Simulation summary

PBEsol gives Zr3SnO4F6 (Fm-3m, cubic) a V/N of 11.5 Å3/atom.

PBE gives NbTa2N3 (R32, rhombohedral) a V/N of 10.9 Å3/atom.

PET-MAD-S 1.6+D3(BJ) (machine-learned potential) gives MgCaCl4 (C2/m, monoclinic) a V/N of 24.7 Å3/atom.

MACE-MPA-0 (machine-learned potential) predicts that In2CS (R3m, rhombohedral) has a V/N of 21.3 Å3/atom.

PBEsol gives RbMnTe2 (I-4m2) a V/N of 33.3 Å3/atom.

MACE-MPA-0 (machine-learned potential) predicts that Nb2Ta2TiN5 (C2/m, monoclinic) has a V/N of 10.7 Å3/atom.

As measured, SiHfO4 (I41/amd) has a volume of 10.73 Å³/atom (diffraction). SevenNet-l3i5 (machine-learned potential) predicts that SiHfO4 (P4/nbm, tetragonal) has a V/N of 9.8 Å3/atom.

PET-OMAD-S (machine-learned potential) gives RuSeTe (Pmn2_1, orthorhombic) a V/N of 20.3 Å3/atom.

r2SCAN predicts that GaIn2YN4 (Cm, monoclinic) has a V/N of 15.1 Å3/atom.

In the lab, SiC (F-43m) shows a volume of 10.35 Å³/atom (diffraction). MEAM (force field) predicts that 3C-SiC (F-43m) has a V/N of 10.4 Å3/atom.

PBEsol predicts that ordered Zr0.5Ti0.5O2 (Pmn2_1, orthorhombic) has a V/N of 18.8 Å3/atom.

r2SCAN gives B2Te5 (I4/m, tetragonal) a V/N of 27.5 Å3/atom.

As measured, SiO2 (P41212) has a volume of 14.40 Å³/atom (338 K, diffraction). r2SCAN gives alpha-cristobalite SiO2 (P4_12_12, tetragonal) a V/N of 14.4 Å3/atom.

PBE gives GaAlAsBi (R3m, rhombohedral) a V/N of 28.5 Å3/atom.

PBEsol gives Li4SeS3 (P3m1) a V/N of 16.5 Å3/atom.

r2SCAN gives RuNiAl3 (I4mm) a V/N of 13.0 Å3/atom.

In the lab, Y2O3 (Ia-3) shows a volume of 14.89 Å³/atom (diffraction). CHGNet 0.3.0 (machine-learned potential) gives A-type Y2O3 (P-3m1) a V/N of 13.9 Å3/atom.

When CrTe (P63/mmc) is measured, the volume is 21.31 Å³/atom (diffraction). PBE predicts that rock-salt CrTe has a V/N of 23.6 Å3/atom.

PBE predicts that ordered Na0.25Li0.75VO3 (C2, monoclinic) has a V/N of 13.8 Å3/atom.

When Li2Te (Fm-3m) is measured, the volume is 22.93 Å³/atom (diffraction). PBE predicts that antifluorite Li2Te has a V/N of 23.1 Å3/atom.

SevenNet-l3i5 (machine-learned potential) gives MnTiB (Fmmm, orthorhombic) a V/N of 10.1 Å3/atom.

In experiments on HgS (F-43m), the volume is 25.05 Å³/atom (diffraction). rev-vdW-DF2 gives wurtzite HgS (P6_3mc, hexagonal) a V/N of 26.9 Å3/atom.

PBE predicts that Pt3NiSi4 (Cmc21) has a V/N of 14.7 Å3/atom.

r2SCAN+rVV10 predicts that Pt3NiY4Sb4 (P-43m, cubic) has a V/N of 22.9 Å3/atom.